{"compound": "ZnHgGe2P2As2", "space_group": "P1", "method": "r2SCAN", "volume [Å³/atom]": 22.5}
{"compound": "TaNi", "space_group": "P4/mmm", "system": "neutral Ta-on-Ni antisite, 32-atom cell, Ni-rich", "method": "BEEF-vdW", "remark": "doubtful: it includes the strain energy of another functional's geometry", "formation energy [eV]": 2.10}
{"compound": "Hf3Au5", "space_group": "P4/mmm", "system": "(110) face, 4.9 Å thick film", "method": "r2SCAN", "work function [eV]": 4.32}
{"compound": "Sn3Ge2", "space_group": "I-4m2", "system": "neutral native Sn interstitial, cell size N_atoms = 30", "method": "r2SCAN", "largest shift of a host atom [Å]": 1.734}
{"compound": "Ge5Si4C", "space_group": "R3m", "system": "(11-20) surface, 5.7 Å film", "method": "r2SCAN", "density of states within about 0.2 eV of the Fermi level [states/eV per atom]": 0.215}
{"compound": "Ba5InAl5", "space_group": "P-6m2", "system": "neutral C in an interstitial position, 33-atom supercell, referenced to the pure elements", "method": "HSE06", "remark": "doubtful: it includes the strain energy of another functional's geometry", "formation energy [eV]": 1.68}
{"compound": "Ti2Pt2SSe7", "space_group": "P3m1", "system": "neutral Pt vacancy (site 2 of 2), cell size N_atoms = 36", "method": "HSE03", "remark": "doubtful: the average over energy may be far from the value at the Fermi level itself, and can even change the other way", "density of states within about 0.4 eV of the Fermi level [states/eV per atom]": 0.204}
{"compound": "SrNiSe2", "space_group": "Cmcm", "method": "PBEsol+DMFT", "largest lasting moment of a d shell in the paramagnet [μB]": 0.136, "largest instantaneous moment of a d shell [μB]": 0.963, "mass enhancement of the quasiparticles": 1.476}
{"compound": "Ga8TeSe7", "space_group": "P1", "method": "rVV10", "calculated widest gap near the Fermi level [eV]": 0.228, "calculated gap between filled and empty levels [eV]": 0.228}
{"compound": "CaScTaIr2", "system": "film, in (100) orientation,, approx. thickness 9 Å, Rh instead of the outermost Ir", "method": "MS1", "work function [eV]": 3.39}
{"compound": "Y4TeSSe4", "space_group": "Cm", "method": "PBEsol", "calculated band gap [eV]": 0.89}
{"compound": "YHOSe", "space_group": "P2_1/m", "system": "(100) face, 10.3 Å thick film", "method": "LDA", "electron affinity [eV]": 3.23}
{"compound": "Ni6AlTe2", "space_group": "Cm", "system": "neutral Al vacancy, 36-atom cell, from the pure elements", "method": "PBEsol", "formation energy [eV]": 4.13}
{"compound": "B2 YRh", "space_group": "Pm-3m", "method": "HSE06", "volume [Å³/atom]": 19.8, "measured": "volume = 19.77 Å³/atom (diffraction)"}
{"compound": "BaAlSnH", "space_group": "P3m1", "system": "(11-20) face, 11.4 Å thick film", "method": "r2SCAN+rVV10", "electron affinity [eV]": 3.37}
{"compound": "Y8Si3Ge5O28", "space_group": "P1", "method": "r2SCAN", "remark": "doubtful: the cell isn't fully relaxed", "hole mass (harmonic mean over directions) [m_e]": 4.829, "shear modulus (Hill average) [GPa]": 63.17, "Young's modulus (Hill average) [GPa]": 166.2, "energy of mixing from Y2Ge2O7 and Y2Si2O7 in the P43212 structure [meV/atom]": 1.820, "Poisson's ratio (Hill average)": 0.315, "longitudinal speed of sound in a polycrystal [km/s]": 7.013}
{"compound": "CaTlI3", "space_group": "P2_1/m", "system": "nanosheet, 1-layer slab", "method": "rVV10", "hole mass (harmonic mean over directions) [m_e]": 0.682}
{"compound": "BeAg2SiSe4", "space_group": "I-4", "method": "r2SCAN", "electron effective mass [m_e]": 0.17}
{"compound": "PtHg", "space_group": "P4/mmm", "system": "(110) surface, 4.2 Å film", "method": "r2SCAN", "remark": "doubtful", "density of states within about 0.2 eV of the Fermi level [states/eV per atom]": 0.457}
{"compound": "KAg2SbSe4", "space_group": "I-42m", "method": "HSE06", "lattice constant a [Å]": 7.117, "lattice constant c [Å]": 9.398, "density [g/cm³]": 4.831, "mean distance to the nearest neighbour [Å]": 2.652, "shortest distance between two atoms [Å]": 2.490}
{"compound": "LiCaCl3", "space_group": "R3c", "system": "Y-for-Ca substitution, substitution level 1/6", "method": "TM", "net spin moment of the cell [μB]": 1, "largest spin moment on one atom [μB]": 0.598}
{"compound": "YAlSi", "space_group": "P31m", "system": "neutral Si vacancy (next to 3 Al and 6 Y), 27-atom supercell, referenced to the pure elements", "method": "PBEsol", "formation energy [eV]": 2.27}
{"compound": "Nb5Mo4Al", "space_group": "P4/mmm", "system": "(110) face, 9.1 Å thick film", "method": "HSE03", "density of states within about 0.2 eV of the Fermi level [states/eV per atom]": 0.679}
{"compound": "AlB2-type yttrium disilicide", "method": "HSE03", "density of states within about 0.4 eV of the Fermi level [states/eV per atom]": 0.476}